First-principles data

According to a learned potential, harmonic, on a structure that the potential relaxed and DFT didn't, Hg₂CdP₂ [I2₁2₁2₁, No. 24] has a lowest optical phonon at Γ (negative if imaginary) by a learned potential of -35 cm⁻¹, a highest phonon at Γ without the LO shift by a learned potential of 325 cm⁻¹, a lowest phonon among the waves that double the cell (negative if imaginary) by a learned potential of -33 cm⁻¹, a most imaginary phonon (negative, or 0 if there is none) by a learned potential of -35 cm⁻¹ and a top of the phonon spectrum by a learned potential of 344 cm⁻¹.

Experiment gives KZnP (P63/mmc) a volume of 24.48 Å³/atom (diffraction). At the r²SCAN+rVV10 level, KZnP [P63/mmc] shows a volume of 24 Å³ per atom.

According to r2SCAN meta-GGA, CaAg₂Al₃ [P6/mmm, No. 191] has a formation energy of -0.3 eV per atom.

At the r²SCAN+rVV10 level, WIrGa [F-43m, No. 216] shows a formation energy of -0.2 eV per atom.

At the r2SCAN meta-GGA level, antiperovskite Li₃HSe shows a net magnetic moment of 0.0 μB per atom.

At the r²SCAN+rVV10 level, Rb₂NiF₆ [Fm-3m, No. 225] shows a density of 4.00 g/cm³, an energy above competing phases of -113 meV/atom and a cohesive energy of 3.85 eV/atom.

According to HSE06 hybrid DFT, Li₂S₂ [P6₃/mmc, No. 194] has a calculated least direct gap of 2.14 eV.

According to DFT (PBEsol), Cd₂GeS₄ [I-42m, No. 121] has a net magnetic moment of 0.0 μB per atom.

According to r²SCAN+U, Li₇Mn₂O₆F₃ [R-3, No. 148] has a volume of 8 Å³ per atom.

At the phonons alone in r²SCAN, at 300 K level, ThZrBi [I4/mmm, No. 139] shows a mean free path of electrons at 300 K in r2SCAN of 6.1 nm.

According to r²SCAN+rVV10, CsScI₃ [P6₃/mmc, No. 194] has a largest atomic moment of 0.43 μB, a magnetisation of 0.00 T and a lead of parallel spins over the best other order of -19 meV per magnetic atom.

According to r2SCAN meta-GGA, Co₂NiBe₂B [P-3m1, No. 164] has a calculated band gap of 0.0 eV.

According to r2SCAN meta-GGA, BaOsO3 [Pm-3m] has a density of 9.55 g/cm³, an energy above competing phases of 92 meV/atom, a cohesive energy of 5.64 eV/atom and a states at Fermi level of 0.20 per eV per atom.

At the crystal optics for second-harmonic generation (r²SCAN+rVV10's bands, shifted to HSE06's gap) level, LaBiSb2O8 [C2] (wavelength: 1064) shows a birefringence at 1064 nm of 0.089 and a shortest phase-matched harmonic of 399 nm.

At the r2SCAN meta-GGA level, BaCaLaH₇ [P3m1, No. 156] shows a net magnetic moment of 0.0 μB per atom.

At the DFT (PBEsol) level, LiLaGeSe₄ [P2₁/m, No. 11] shows a density of 4.98 g/cm³.